Computed values

[DFT-r2SCAN] Y₃Si₆N₁₁ [P4bm], at 1.5 GPa: directionally averaged hole effective mass (harmonic mean) = 1.553 m0
[DFT-PBEsol] SrAlSi [P6̄m2]: E_form = -0.42 eV per atom
[DFT-PBEsol] BaAu2 [P6/mmm]: volume = 26.9 A^3/atom; vs lab value: volume 27.44 Å³/atom (diffraction)
[DFT-PBEsol] GeSi3O8 [Immm]: electron band mass = 0.42 m0